First-principles data

Compound & Space group & System & Method & Remark & Result & experiment \\
\hline
tetragonal FrLiMgTe2 & I-4m2, no. 119 & neutral missing magnesium atom, 25-atom supercell & DFT (LDA) & - & total spin moment per cell 1.916 μB; maximum local spin moment 0.187 μB & - \\
trigonal Ag5In3 & P3m1, no. 156 & neutral missing silver atom (site 4 of 5), 32-atom supercell, Ag-rich conditions & N12 & doubtful: it includes the strain energy of another functional's geometry & defect formation energy 0.8 eV & - \\
MgGeN2 & I-42d & (110) surface, 8.3 Å film & DFT-HSE06 & - & computed smallest direct gap 3.105 eV & MgGeN2 (Pna21): band gap = 4.28 eV (film, optical transmittance) \\
triclinic Pt3AgAuCu2 & P1, no. 1 & - & EAM (force field) & - & volume 14 Å³ per atom & - \\
monoclinic yttrium niobate & P2/c, no. 13 & - & DFT-r2SCAN & - & average electron effective mass 1.99 m0 & - \\
MAX-phase Ti2GaN & - & manganese atom occupying a titanium lattice site, 1 in every 16 substituted & DFT-HSE06 & - & substitution energy 2.1 eV & - \\
tetragonal IrZn8(100) surface & I4/mmm, no. 139 & 4.1 Å thick film & DFT-r2SCAN & - & surface energy γ 1.0 J/m2 & - \\
orthorhombic Pb2CdSe2Te(010) surface & Immm, no. 71 & 9.1 Å thick film & DFT-r2SCAN & - & computed smallest direct gap 0.668 eV & - \\
hexagonal BaSrAu6Ga4 & P6/mmm, no. 191 & - & DFT-PBEsol & - & volume 21 Å³ per atom & - \\
monoclinic YIn2SnSe4 & P2/m, no. 10 & antimony atom occupying a tin lattice site, 1 in every 4 substituted & optB88-vdW & - & N(E) within ~0.4 eV of EF 0.254 states/eV per atom & - \\
hexagonal CrRh2(10-10) surface & P-62m, no. 189 & 6.1 Å thick film & PBEsol+DMFT & - & computed band gap 0.0 eV & - \\
tetragonal Sc2Zn(100) surface & I4/mmm, no. 139 & 4.9 Å thick film & DFT-r2SCAN & - & mean distance to the closest neighbouring atom 2.864 angstrom; film thickness t from the outermost nuclear positions 3.333 angstrom; minimum atomic pair distance r_min 2.844 angstrom & - \\
triclinic Cu4Al4Te3SeS4 & P1, no. 1 & - & PET-MAD-S 1.6+D3(BJ) (machine-learned potential) & - & Hill shear modulus 29.76 GPa; Young's modulus (Voigt–Reuss–Hill average) 78.19 GPa; maximum zone-centre vibrational frequency of the computational cell 424.2 cm^-1; ΔH_mix relative to CuAlSeS (P-4) and CuAlTeS (P-4) 3.637 meV/atom; Poisson's ratio νH in the Hill approximation 0.313; isotropic aggregate VP 4.880 km/s & - \\
monoclinic ScHf2Co4Si4 & C2/m, no. 12 & neutral missing hafnium atom, 33-atom supercell & DFT-PBEsol & doubtful: it relaxed to a cell whose proportions differ from the given one's by over 8% & N(E) within ~0.4 eV of EF 0.700 states/eV per atom & - \\
cubic LaCu4Ga & F-43m, no. 216 & gold atom occupying a copper lattice site, 1 in every 16 substituted & DFT (LDA) & doubtful: it includes the strain energy of another functional's geometry & substitution energy -0.5 eV & - \\
monoclinic Pd8Cu2In & C2/m, no. 12 & - & SevenNet-0 (machine-learned potential) & - & Hill shear modulus 27.46 GPa; Young's modulus (Voigt–Reuss–Hill average) 77.55 GPa; Poisson's ratio νH in the Hill approximation 0.412; isotropic aggregate VP 4.135 km/s; shear sound speed (polycrystalline) 1.598 km/s; Debye temperature (elastic) 217.1 K & - \\